First-principles data

When the (11-20) surface of ZrNbCN [R3m] (9.6 Å film) is calculated with GGA-PBE, the density of states within about 0.2 eV of the Fermi level is 0.310 states/eV per atom. We ran GGA-PBE on TmMg3 [Pm-3m, No. 221] and found that its density of states within about 0.2 eV of the Fermi level is 3.592 states/eV per atom, its mean Fermi velocity is 1.225 10⁵ m/s, its spin polarisation near the Fermi level is -79.13 % and its largest spin moment on one atom is 1.268 μB. When a (11-20)-oriented film of MoC (about 7 Å thick, with Si for the outermost C) is calculated with GGA-PBEsol, the density of states within about 0.2 eV of the Fermi level is 0.600 states/eV per atom. When a (0001)-oriented film of Te (about 8 Å thick, with Se for the outermost Te) is calculated with GGA-PBEsol, the density of states within about 0.2 eV of the Fermi level is 0.478 states/eV per atom. We ran GGA-PBE on the (110) face of fcc In (10.1 Å film) (remark: doubtful) and found that its density of states within about 0.2 eV of the Fermi level is 0.520 states/eV per atom. We ran r²SCAN on the (11-20) face of ZrHf3CN3 [R3m, No. 160] (4.9 Å film) and found that its density of states within about 0.2 eV of the Fermi level is 0.506 states/eV per atom. We ran GGA-PBEsol on the (110) face of α-Ca (9.6 Å film) and found that its density of states within about 0.2 eV of the Fermi level is 1.474 states/eV per atom. When a sheet of RhAsI [P3m1] (1 layer) is calculated with LDA, the density of states within about 0.2 eV of the Fermi level is 0.735 states/eV per atom. When 4H-Au [P63/mmc] is calculated with GGA-PBEsol, the density of states within about 0.2 eV of the Fermi level is 0.293 states/eV per atom and the mean Fermi velocity is 13.01 10⁵ m/s. When the (100) face of Al3NiRu [I4mm, No. 107] (9.2 Å film) is calculated with GGA-PBE, the density of states within about 0.2 eV of the Fermi level is 0.478 states/eV per atom. We ran GGA-PBE on gray tin (Sn) (remark: doubtful) and found that its density of states within about 0.2 eV of the Fermi level is 0.086 states/eV per atom. When the (001) face of frohbergite (FeTe2) (9.7 Å film) is calculated with GGA-PBE (remark: doubtful), the density of states within about 0.2 eV of the Fermi level is 0.875 states/eV per atom. When a (001) film of Cr (about 10 Å thick, with Fe for the outermost Cr) is calculated with GGA-PBE (remark: doubtful), the density of states within about 0.2 eV of the Fermi level is 0.958 states/eV per atom, the spin polarisation near the Fermi level is -25.20 % and the largest spin moment on one atom is 2.571 μB. We ran revPBE on a (111) film of W (about 7 Å thick, with Ta for the outermost W) (remark: doubtful) and found that its density of states within about 0.2 eV of the Fermi level is 0.550 states/eV per atom. When hexagonal PbPt is calculated with GGA-PBEsol, the density of states within about 0.2 eV of the Fermi level is 0.472 states/eV per atom and the mean Fermi velocity is 8.188 10⁵ m/s. When the (11-20) face of ScTe2Sb3Se [R3m, No. 160] (4.2 Å film) is calculated with r²SCAN+D3(BJ)-ATM (remark: doubtful), the density of states within about 0.2 eV of the Fermi level is 0.262 states/eV per atom. When the (100) surface of WGeSi [I4mm] (8.2 Å film) is calculated with GGA-PBE, the density of states within about 0.2 eV of the Fermi level is 0.554 states/eV per atom. When a nanosheet of SnCuO2 [P4mm, No. 99] (3 layers) is calculated with PBEsol+U (remark: doubtful), the density of states within about 0.2 eV of the Fermi level is 0.381 states/eV per atom. When the (001) face of Ni4ZrAs2 [P42/mnm, No. 136] (3.7 Å film) is calculated with GGA-PBEsol, the density of states within about 0.2 eV of the Fermi level is 1.013 states/eV per atom. When a (110)-oriented film of AlNi (about 14 Å thick, with Ti for the outermost Al) is calculated with GGA-PBEsol, the density of states within about 0.2 eV of the Fermi level is 0.556 states/eV per atom. We ran GGA-PBEsol on the (110) face of PaSO [F-43m, No. 216] (6.3 Å film) and found that its density of states within about 0.2 eV of the Fermi level is 2.524 states/eV per atom. When TiSi [Cmmm] is calculated with LDA, the density of states within about 0.2 eV of the Fermi level is 0.556 states/eV per atom and the mean Fermi velocity is 4.303 10⁵ m/s. In the lab, PtFe (P4/mmm) shows an ordered moment of 2.8 μB (for Fe, by neutron diffraction, on a bulk sample). We ran WC on L10 PtFe [P4/mmm, No. 123] and found that its density of states within about 0.2 eV of the Fermi level is 0.637 states/eV per atom, its mean Fermi velocity is 5.202 10⁵ m/s, its spin polarisation near the Fermi level is -33.33 % and its largest spin moment on one atom is 2.866 μB. When hcp Pd is calculated with GGA-PBEsol, the density of states within about 0.2 eV of the Fermi level is 2.310 states/eV per atom and the mean Fermi velocity is 2.503 10⁵ m/s. When the (11-20) face of NiCoSi4 [R-3m, No. 166] (3.7 Å film) is calculated with GGA-PBE, the density of states within about 0.2 eV of the Fermi level is 0.487 states/eV per atom. We ran r²SCAN+rVV10 on the (010) surface of Pt3Se4Te2 [C2/m] (7.7 Å film) and found that its density of states within about 0.2 eV of the Fermi level is 0.468 states/eV per atom. We ran GGA-PBEsol on the (11-20) face of GeSiC [P3m1, No. 156] (6.7 Å film) and found that its density of states within about 0.2 eV of the Fermi level is 0.275 states/eV per atom. When Ni3Ru [Pmmn, No. 59] is calculated with GGA-PBE, the density of states within about 0.2 eV of the Fermi level is 1.803 states/eV per atom. We ran GGA-PBE on the (110) face of TiHfSi4 [F222, No. 22] (8.4 Å film) and found that its density of states within about 0.2 eV of the Fermi level is 0.605 states/eV per atom. We ran LDA on the (11-20) face of NbTiC2 [R-3m, No. 166] (9.3 Å film) and found that its density of states within about 0.2 eV of the Fermi level is 0.381 states/eV per atom. We ran LDA on the (001) face of VTi2C3 [Immm, No. 71] (18.0 Å film) and found that its density of states within about 0.2 eV of the Fermi level is 0.350 states/eV per atom. We ran RPBE on Sn2CGe [R3m] and found that its density of states within about 0.2 eV of the Fermi level is 0.185 states/eV per atom and its mean Fermi velocity is 4.446 10⁵ m/s.